Calculated properties

CHGNet 0.3.0 (machine-learned potential) predicts that LaCu2Si2 in I4/mmm, No. 139 has a cell volume per atom of 17.2 Å³/atom.

DFT-PBEsol gives PbTiO3 in P4mm, No. 99 a cell volume per atom of 12.5 Å³/atom. When it is measured, the volume is 12.63 Å³/atom (diffraction).

DFT-PBEsol gives antifluorite Mg2Sn in Fm-3m, No. 225 a cell volume per atom of 25.6 Å³/atom. In experiments on it, the volume is 25.73 Å³/atom (diffraction).

DFT-PBEsol gives CsCl-type MgY a cell volume per atom of 26.6 Å³/atom. As measured, it has a volume of 27.65 Å³/atom (diffraction).